Simulation summary

C₁₃H₆F₃I₂N (space group P2₁2₁2₁) was studied in HSE06+D3, where its length of lattice vector a equals 4.418 Å, its b equals 13.87 Å, its unit cell dimension c equals 23.10 Å, its ρ equals 2.285 g/cc, its average nearest-neighbor distance ⟨d_NN⟩ equals 1.284 Å and its shortest I–X distance (X in the first shell) equals 2.069 Å. Measurements on it find a = 4.229, b = 14.112, c = 23.312 Å (120 K, diffraction, on the paper's own axes).

SrLi2SiTe4 (space group P-421m) was studied in DFT (PBEsol), where its formation energy from the elements equals -0.57 eV/atom.

Within r2SCAN+D3(BJ), C₄H₄N₈O₂ (space group P2₁/c) (uniaxially strained by -2.4% along [001]) is found to have a calculated bandgap energy of 2.35 eV.

Within SevenNet-0 (machine-learned potential), MoZr₇ (space group P4/mmm) is found to have a bulk modulus of 88 GPa.